First-principles data

formula, space group, system, functional, remark, result, measured
Zr₄Ti₄CuAg₃ intermetallic, I4mm, -, r2SCAN+SOC, -, "near-Fermi-level density of states (DOS, window half-width ≈ 0.4 eV) 0.834 states/eV per atom", -
TaHg₃ intermetallic, P6̄m2, -, DFT (PBEsol), -, lowest zone-centre optic mode frequency (negative when imaginary) 22.67 cm^-1, -
Ti4InSiN2, P-6m2, -, r2SCAN+rVV10, doubtful: it includes the strain energy of another functional's geometry, E_form -1.31 eV/atom, -
Xe, P6₃/mmc, at p = 3 GPa, HSE06+D3, without LO-TO splitting, highest optical phonon frequency at Γ 80 cm^-1, -
MgHg2Se3, Cc, -, r2SCAN meta-GGA, -, crystallographic density D_x 6.449 g/cm³; mean distance to the closest neighbouring atom 2.607 Å; length of lattice vector a 7.470 Å; lattice parameter b 12.93 Å; length of lattice vector c 7.498 Å; lattice angle β of the conventional cell 109.6 °, -
Ga₄PAsSb₂, Amm2, at p = 1.5 GPa, HSE06 hybrid DFT, -, calculated band gap E_g 0.80 eV, -
silver aluminum selenide (AgAlSe₂), P4̄m2, -, DFT (PBEsol), -, mean atomic volume 24.1 Å^3/atom, AgAlSe2 (I-42d): volume = 23.83 Å³/atom (diffraction)
BaBe₂ZnB₂O₆F₂, P3̄, -, HSE06 hybrid DFT, -, mean atomic volume 10.2 Å^3/atom, -
Pd₄AuCuSn₄ intermetallic, Pm, under uniaxial strain of +3.6% in the [010] direction, DFT (PBEsol), -, mean atomic volume 18.8 Å^3/atom, -
C₁₀H₈Br₂F₂Sb₂Pt, P1̄, -, DFT-LDA, -, calculated band gap E_g 0.35 eV, -
SnCd₃SeTe₃, Amm2, under +4.5% shear between [100] and [010], PET-OMat-S (machine-learned potential), -, total energy per atom referenced to zero strain 2.135 meV per atom; shear stress component 0.443 GPa, -
beryllium magnesium sulfide (BeMg₃S₄), I4̄2m, -, DFT (PBEsol), -, θ_D from elastic constants 412.9 K, -
ZrNi2Si3, I4/mmm, -, MACE-MPA-0 (machine-learned potential), -, bulk elastic modulus 142 GPa, -
MgZn₅S₄Te₂, R3, -, HSE06 hybrid DFT, -, calculated direct band gap 2.549 eV, -
Sr2CdPBi, P21/m, -, DFT (PBEsol), -, mean atomic volume 31.8 Å^3/atom, -
NbW2Mo4, C2/m, -1.6% uniaxial strain along [001], r2SCAN meta-GGA, -, mean atomic volume 16.0 Å^3/atom, -
Na₂SnBrI₃, I4mm, at p = 6 GPa, r2SCAN meta-GGA, "doubtful: the k-mesh, or the interpolation on it, may be too coarse", electron band mass 0.08 mₑ, -
C₄H₆N₄O₃S₂, P1̄, -, HSE06+D3(BJ), doubtful, hole effective mass (harmonic mean over directions) 6.921 mₑ, -
NaBaHgBi intermetallic, F4̄3m, +0.5% (111) biaxial strain, r2SCAN meta-GGA, -, total energy per atom referenced to zero strain 0.120 meV per atom; average in-plane stress (tensile positive) 0.170 GPa, -
lead copper platinum oxide (PbCuPt₂O₆), Cmmm, cell parameters taken from PbPdPt₂O₆, r2SCAN meta-GGA, -, mean distance to the closest neighbouring atom 2.052 Å; mean bond length between the Cu site and its 4 nearest neighbours 2.007 Å, -
GeClF3, Cmc21, at 3 GPa, r2SCAN0, -, calculated direct band gap 7.348 eV, -
Rh₇Cd intermetallic, Fm3̄m, -, r2SCAN+SOC, -, mean atomic volume 14.3 Å^3/atom, -
C₁₂H₁₆Cl₂AuN₄O₂, P1̄, at p = 2 GPa, r2SCAN+D3(BJ), -, length of lattice vector a 3.566 Å; lattice parameter b 7.716 Å; length of lattice vector c 12.21 Å; crystallographic density D_x 2.584 g/cm³; mean distance to the closest neighbouring atom 1.240 Å; shortest Cl–X distance (X in the first shell) 2.515 Å, -
CsKBi₃ intermetallic, Fmmm, -, DFT (PBEsol), -, E_form -0.28 eV/atom, -